{"formula": "hexagonal Hf2N2Se", "sg": "P63/mmc", "xc": "DFT-PBEsol", "calculated energy gap [eV]": 0.5}
{"formula": "rhombohedral TiHfN2", "sg": "R-3m", "xc": "PBEsol+DMFT", "calculated energy gap [eV]": 0.0}
{"formula": "SrTiSb", "sg": "I4/mmm", "case": "on the lattice of SrScSb", "xc": "PBEsol+DMFT", "calculated energy gap [eV]": 0.0}
{"formula": "rhombohedral NiPt", "sg": "R-3m", "expt.": "Pt0.5Ni0.5 (alloy, disordered fcc, Fm-3m): band gap 0 eV (a metal, no gap)", "xc": "optB86b-vdW", "calculated energy gap [eV]": 0.0}
{"formula": "4H-stannic sulfide", "expt.": "band gap 2.22 eV (4-layer polytype, optical absorption)", "xc": "DFT (LDA)", "calculated energy gap [eV]": 1.1}
{"formula": "rhombohedral Hg2Mg3SSe4", "sg": "R3m", "xc": "DFT-r2SCAN", "calculated energy gap [eV]": 0.6}
{"formula": "Rb2CaCl2I2", "sg": "I4/mmm", "case": "+1% biaxial strain in the (001) plane", "xc": "DFT-HSE06", "calculated energy gap [eV]": 5.1}
{"formula": "orthorhombic HgRbCsGeSe4", "sg": "I222", "xc": "DFT-PBEsol", "calculated energy gap [eV]": 1.4}
{"formula": "Pt3O8", "sg": "R-3", "xc": "HISS", "calculated energy gap [eV]": 0.0}
{"formula": "cubic AuCa2Sb", "sg": "Fm-3m", "case": "at the lattice parameters of Ca2AuBi", "xc": "B3LYP", "calculated energy gap [eV]": 0.9}
{"formula": "AuCuIn2O4", "sg": "P-6m2", "case": "at 4 GPa", "xc": "r2SCANh", "calculated energy gap [eV]": 1.3}
{"formula": "rhombohedral Ga3In2P5", "sg": "R3m", "expt.": "Ga0.6In0.4P (alloy, F-43m): band gap 1.85 eV (approximate, 30-35 nm film made by In ion implantation into GaP(111) and annealing)", "xc": "DFT-PBEsol", "calculated energy gap [eV]": 0.8}